Computed values

Calculations on Zr₃AsN₃ (P6₃/mcm, #193) with HSE06 yield a calculated bandgap energy of 0.00 eV.
Calculations on La₃ThW₆O₂₄ (P-1, #2) with HSE06 yield a calculated bandgap energy of 1.42 eV.
With HSE06 with spin-orbit coupling, we obtain for GaAl₃Sb₃As (Pmn2₁, #31) a calculated bandgap energy of 1.21 eV.
Calculations on Cr₃Si₅B (C2, #5) with r2SCAN yield a calculated bandgap energy of 0.00 eV.
Calculations on Li₆PbCd₂O₆ (R-3, #148) with r2SCAN yield a calculated bandgap energy of 2.89 eV.
With HSE06, we obtain for Ce₃ZrO₈ (Pm-3m, #221) a calculated bandgap energy of 3.55 eV.
Calculations on Mn3Al2B (P4132) with r2SCAN yield a calculated bandgap energy of 0.00 eV.
With HSE06, we obtain for ZrOSe (P2₁3, #198) a calculated bandgap energy of 2.93 eV.
With r2SCAN, we obtain for BaCu5Si3 (Cmcm) a calculated bandgap energy of 0.00 eV.
Calculations on Cd₂SbBr₂ (P2₁/c, #14) with DD-RSH-CAM with spin-orbit coupling yield a calculated bandgap energy of 1.92 eV.
With r2SCAN, we obtain for disodium metasilicate (Cmc2₁, #36) a calculated bandgap energy of 4.64 eV.
Calculations on Al₄V₂O₉ (P-3c1, #165) with HSE06 yield a calculated bandgap energy of 2.62 eV.
With HSE06 with spin-orbit coupling, we obtain for SnGe₂₅Si₁₄ (P-4, #81) a calculated bandgap energy of 0.88 eV.
Calculations on Ca3MgTi2O8 (P21/c) with r2SCAN yield a calculated bandgap energy of 4.99 eV.
With HSE06, we obtain for Mg10AlSi8AsP20 (I-4) a calculated bandgap energy of 1.98 eV.
Calculations on LiSr₄B₃N₆ (Im-3m, #229) with HSE06 yield a calculated bandgap energy of 3.22 eV.
With HSE06, we obtain for HgZn₃Te₄ (P3m1, #156) a calculated bandgap energy of 1.30 eV.
Calculations on BaPt4CdB2 (I-42m) with HSE06 yield a calculated bandgap energy of 0.00 eV.
With G0W0 with spin-orbit coupling, we obtain for CsRbSn₂I₆ (Pmc2₁, #26) a calculated bandgap energy of 1.58 eV. Experimentally, Cs0.5Rb0.5SnI3 (alloy, Pnma) has a band gap of 1.5 eV (film, photoluminescence peak).
With HSE06, we obtain for GeMo2O6 (P42/mnm) a calculated bandgap energy of 1.00 eV.
Calculations on LiAc₂AgO₄ (P2₁, #4) with HSE06 yield a calculated bandgap energy of 3.10 eV.
With HSE06, we obtain for LaYAl₂O₆ (Pbcm, #57) a calculated bandgap energy of 6.28 eV.
With HSE06+D3, we obtain for Cu3VO4 (I-42m) a calculated bandgap energy of 1.83 eV. Measurements on it find an optical gap of 1.17 eV (roughly, at an unstated temperature, by diffuse reflectance, on a powder).
Calculations on Ba₃MgGe₂O₈ (P-3, #147) with HSE06 yield a calculated bandgap energy of 5.74 eV.